At the GGA-PBE level, SiBPO6 (Fdd2) shows a ρ_calc of 2.48 g cm⁻³, a formation energy with respect to competing phases of 44 meV/atom and a crystal binding energy relative to isolated atoms of 6.08 eV/atom.
Experiment gives FeTi2O5 (Cmcm) a volume of 11.62 Å³/atom (diffraction). At the r2SCAN+U level, monoclinic FeTi2O5 (Cc, No. 9) shows an atomic volume of 10.7 Å^3/atom.
According to r²SCAN, hexagonal LaRh3Be2 (P6/mmm, No. 191) has an atomic volume of 14.7 Å^3/atom.
According to PBE+U linear response, Co3F8 (Cmmm) (transition: Curie) has a Curie-Weiss temperature from linear response of -169 K, a spin-wave bandwidth (linear response) of 61 meV and a spin-wave stiffness D from linear response of 120 meV Å².
At the r2SCAN+rVV10 level, rhombohedral Cs3W2I9 (R3m, No. 160) shows a net spin moment of 0.00 μB per atom.
At the HSE level, Li5ON (R-3m) shows a theoretical bandgap energy of 3.30 eV.
When AgF2 (orthorhombic, Pbca) is measured, the density is 5.942 g/cm³. At the r²SCAN level, AgF2 (C2) shows a ρ_calc of 5.63 g cm⁻³ and a crystal binding energy relative to isolated atoms of 2.82 eV/atom.
According to r²SCAN, cubic Sr2Pd4H (F-43m, No. 216) has a ρ_calc of 7.79 g cm⁻³, a crystal binding energy relative to isolated atoms of 3.80 eV/atom and an electronic DOS g(E_F) of 0.332 per eV per atom.